crystal; space group; functional; remark; magnetic moment per atom [μB per atom]; experimental value
C40 niobium disilicide; No. 180; OFR2; -; 0.0; -
K2EuSiSe5; No. 14; rev-vdW-DF2; in its own antiferromagnetic order; 0.0; -
CaFeSi2O6; No. 15; PBE+U; in its own antiferromagnetic order; 0.0; -
Cu2MnAl Heusler alloy; -; r2SCAN+rVV10; -; 0.9; saturation moment per atom = 0.9 μB (single crystal, 4 K, vibrating sample magnetometer)
hexagonal copper(II) sulfide; -; rVV10; -; 0.0; -
sursassite Mn2Al3Si3O11(OH)3; -; AM05; in its own antiferromagnetic order; 0.0; -
AlB2-type VB2; P6/mmm; revPBE+D3; -; 0.0; -
FeSO4; Pnma; revPBE; in its own antiferromagnetic order; 0.0; -